crystal, symmetry, case, functional, remark, theoretical energy gap [eV], experiment
RuTiBa₂O₆, No. 123, "P4/mmm configuration, 67% heteroatomic pairs", hybrid DFT (HSE06), -, 0.0, -
TiMo₂Se₃Te₃, No. 8, -, r²SCAN+rVV10, -, 0.0, -
pyrite-type GeN₂, -, -, evGW@r²SCAN, -, 4.4, -
SeO₂, No. 26, -, r²SCAN+D3(BJ), -, 4.1, -
Cu2CrGeSe4, Pmn21, -, DFT-PBEsol, -, 0.0, -
ZnCd₂Mg₂Se₅, No. 44, -, hybrid DFT (HSE06), -, 2.4, -
MgSiSbAs, I212121, -, hybrid DFT (HSE06), -, 1.3, -
alpha-HgS, -, at 1.5 GPa, DFT (LDA), -, 1.2, HgS (P3121) at ambient pressure: band gap = 2.0 eV (red form)
Ga₄LiNa₃C₄, No. 187, -, hybrid DFT (HSE06), -, 0.6, -
hcp Co, P63/mmc, "-2.4% uniaxial strain along [1-100], other dimensions held", hybrid DFT (HSE06), -, 0.0, "unstrained Co (P63/mmc): band gap = 0 eV (a metal, no gap)"
Ho₂CN₂O₂, No. 164, at 5 GPa, CAM-B3LYP, -, 8.0, -
γ′-AlPt₃, -, "biaxial ε_∥ = +0.8%, (110) plane", vdW-DF3-opt2, -, 0.0, -
monteponite (CdO), -, "biaxial ε_∥ = +1%, (001) plane", DFT (r2SCAN), doubtful: the gap is so narrow that the bands may be crossed or inverted, 0.0, "unstrained CdO (rocksalt, Fm-3m): band gap = 0.84 eV (300 K, indirect)"
V₂PbO₆, No. 162, -, r²SCAN0, -, 2.0, V2PbO6 (Pnma): band gap = 2.6 eV
Ni₄ZrHf₂Si₄, No. 71, under uniaxial strain of +2% in the [001] direction, hybrid DFT (HSE06), -, 0.0, -
Ga5NPAs3, Cm, at 8 GPa, GAM, -, 0.4, -
Cd₃SbBr₃, No. 221, "biaxial ε_∥ = -1.2%, (111) plane", DFT-PBEsol, -, 0.0, -
Al₃Sc₂BN₆, No. 146, "biaxial ε_∥ = +1%, (0001) plane", hybrid DFT (HSE06), -, 4.4, -
InPd₇, No. 139, at 7.5 GPa, DFT (r2SCAN), -, 0.0, -
AlCu₅Ir, No. 160, -, hybrid DFT (HSE06), -, 0.0, -
SiN₂, No. 205, -, DFT (LDA), -, 5.2, -
AuCu2Al3, P4/mmm, -, hybrid DFT (HSE06), -, 0.0, -
ZrHfS₆, No. 6, -, B3PW91, -, 2.3, -
SnGa₂I₆, No. 146, -, B3PW91, -, 3.0, -